Simulation summary

triclinic Ca4Cu in P-1, No. 2
functional: rMS-RPBEl
DOS within ~0.4 eV of EF: 0.915 states/eV per atom

hexagonal AuZn5(10-10) in P-62m, No. 189, 16.5 Å film
functional: vdW-DF-C09
remark: doubtful: it includes the strain energy of another functional's geometry
surface energy per unit area: 1.79 J m⁻²

CaCuO2 in Cmmm, (110) surface, 8.1 Å film
functional: DFT-r2SCAN
DOS within ~0.2 eV of EF: 0.899 states/eV per atom

cubic Sc2ZnGa in Fm-3m, No. 225
functional: N12
DOS within ~0.2 eV of EF: 0.685 states/eV per atom
average band velocity magnitude at EF: 2.952 10⁵ m/s

tetragonal La2Pt2Au(101) in P4/mbm, No. 127, 12.1 Å film
functional: r²SCAN+D3(BJ)-ATM
work function: 2.69 eV

tetragonal YbCr2Si2(100) in I4/mmm, No. 139, 7.4 Å film
functional: DFT-PBEsol
remark: doubtful
calculated band gap: 0.00 eV

rhombohedral La2YFe9 in R-3m, No. 166, point defect v_La^×, 36-atom cell
functional: DFT-r2SCAN
average outward displacement of the defect's nearest neighbors: -0.046 angstrom
maximum atomic displacement in the host lattice: 0.536 angstrom

BaBi2O6 in P-31m, (11-20) surface, 5.6 Å film
functional: N12-SX
calculated Eg (direct): 2.967 eV
experimental value: bulk BaBi2O6 (PbSb2O6 type, P-31m): band gap = 1.93 eV

CrSbS3 in Pnma
functional: DFT-r2SCAN
calculated band gap: 1.14 eV
experimental value: band gap = 0.9 eV (resistivity against temperature)

orthorhombic FeCo4Pd3Pt2 in Pmmm, No. 47
functional: DFT-r2SCAN
DOS within ~0.4 eV of EF: 0.792 states/eV per atom
degree of spin polarisation around EF: -63.55 %
max. atomic spin moment ms: 3.240 μB

tetragonal IrCoGa2 in P4/mmm, No. 123
functional: DFT (LDA)
remark: doubtful: it includes the strain energy of another functional's geometry
E_f: -0.36 eV/atom

MnNi2Zn in P4/mmm
functional: DFT-PBEsol
unit-cell parameter a: 3.756 angstrom
c-axis length: 3.288 angstrom

hexagonal MgZr6Sn in P-6m2, No. 187, point defect In_Sn, 1 in 6
functional: N12
DOS within ~0.4 eV of EF: 0.993 states/eV per atom

tetragonal RhPt2 in I4/mmm, No. 139, point defect Pd_Rh, 1 in 9
functional: DFT-PBEsol
DOS within ~0.4 eV of EF: 1.579 states/eV per atom

rhombohedral ordered GaSe0.5S0.5 in R3m, No. 160, two-dimensional structure, 1 layer
functional: r²SCAN+D3(BJ)
calculated Eg (direct): 2.882 eV

ScZr2Co in Pnma, (100) surface, 15.4 Å film
functional: DFT-HSE06
DOS within ~0.2 eV of EF: 0.837 states/eV per atom